First-principles data

## HfSTe [R3m]
DFT-PBE results
formation energy per atom: -1.04 eV/atom

## CsCl-type PdMg [Pm-3m]
DFT-PBE results
density of states N(E) averaged over approximately E_F ± 0.2 eV: 0.458 states/eV per atom
mean Fermi velocity ⟨v_F⟩: 7.892 10⁵ m/s

## Ti2AlCu intermetallic [P4mm]
AM05 results
formation energy per atom: -0.23 eV/atom

## ZrPCl [P3m1], +1.6% biaxial strain in the (0001) plane, other dimensions held
PBE+D3(BJ) results
average nearest-neighbour interatomic distance: 2.588 Å
shortest bond length from Zr to its first coordination sphere: 2.515 Å
longest Zr bond length in the first coordination shell: 2.734 Å

## CuSe [P4/nmm], -1.5% uniaxial strain along [100]
PBE+D3(BJ) results
c: 5.263 Å
theoretical density: 6.604 g/cm^3
average nearest-neighbour interatomic distance: 2.425 Å
shortest bond length from Se to its first coordination sphere: 2.425 Å
longest Se bond length in the first coordination shell: 2.425 Å
strain averaged over the two transverse directions: 0.495 %
experiment: unstrained CuSe (klockmannite (α), P63/mmc): density = 5.99 g/cm³

## Ba2Sb2O5 [P21/c]
DFT (r2SCAN) results
a-axis lattice constant: 7.210 Å
length of lattice vector b: 7.576 Å
c: 5.920 Å
theoretical density: 6.176 g/cm^3
average nearest-neighbour interatomic distance: 2.127 Å
β (conventional cell): 95.93 deg

## NiAuCu2Sn4 intermetallic [P3m1]
SevenNet-l3i5 (machine-learned potential) results
bulk modulus B: 82 GPa

## Y2OTe2 [P-6m2]
DFT-PBE results
remark: doubtful
⟨ε_∞⟩: 9.264
orientationally averaged refractive index in the long-wavelength limit: 3.044

## ordered GaSn0.75Si0.25 [I-42m]
DFT-PBEsol results
remark: doubtful
density of states N(E) averaged over approximately E_F ± 0.2 eV: 0.425 states/eV per atom

## Ga3AsSb2 [Imm2], +1% uniaxial strain along [010]
DFT-PBE results
a-axis lattice constant: 4.293 Å
length of lattice vector b: 12.99 Å
c: 6.026 Å
theoretical density: 5.213 g/cm^3
average nearest-neighbour interatomic distance: 2.568 Å
shortest bond length from Ga to its first coordination sphere: 2.506 Å

## ZB indium monoarsenide, (001) plane strained biaxially by -4.5%
RPBE results
elastic strain energy: 28.12 meV per atom
half-trace of the in-plane stress tensor (compression negative): -3.428 GPa

## Ga2InP3 [P3m1], -0.75% biaxial strain in the (0001) plane
GLLB-SC results
m_e*: 0.12 m_e

## Zn3Al2Ge3N8 [Cmm2], at a pressure of 7.5 GPa
DFT-PBEsol results
volume per atom: 10.9 Å3/atom

## NbTa5IrPt intermetallic [Pmm2]
DFT (r2SCAN) results
volume per atom: 17.1 Å3/atom

## gamma-magnesium silver antimonide
DFT (LDA) results
calculated energy gap: 0.00 eV
experiment: MgAgSb (I-4c2): band gap = 0.16 eV (estimate from experiment)

## ordered Ga0.25Al0.75N [Cm]
DFT (r2SCAN) results
calculated energy gap: 4.13 eV
experiment: Ga0.25Al0.75N (alloy, wurtzite, P63mc): band gap = 5.25 eV (film, 300 K, deep-UV photoluminescence)

## Gd2AuSn4 intermetallic [P-4m2], -1.2% uniaxial deformation along [100]
DFT-PBEsol results
calculated energy gap: 0.00 eV

## Cd2HgSeTe2 [I-4m2]
MACE-MPA-0 (machine-learned potential) results
lowest optical phonon frequency at Γ (imaginary shown as negative): 26.41 cm⁻¹

## ZrTi2NbO8 [P-1]
r²SCAN+rVV10 results
remark: doubtful
density of states N(E) averaged over approximately E_F ± 0.4 eV: 0.296 states/eV per atom
spin polarisation near the Fermi level: 68.17 %

## Pt2Al3 intermetallic [P-3m1]
AM05 results
volume per atom: 15.8 Å3/atom

## Sn5Ge7Si4 [P3m1]
PET-OMAD-S (machine-learned potential) results
lowest optical phonon frequency at Γ (imaginary shown as negative): 22.52 cm⁻¹

## NaLiTa2O4 [P-3m1]
PET-MAD-S 1.6 (machine-learned potential) results
lowest optical phonon frequency at Γ (imaginary shown as negative): 56.00 cm⁻¹

## Rb2Au2I5Cl [Cm], (100) plane strained biaxially by -3%
HSE06@PBE results
calculated E_g (direct): 0.788 eV

## mercury monochloride [I4/mmm]
DFT (LDA) results
bulk modulus B: 32 GPa
experiment: bulk modulus = 20.94 GPa (tetragonal, 298 K, adiabatic, Hill average of single-crystal constants, pulse ultrasonic elastic constants)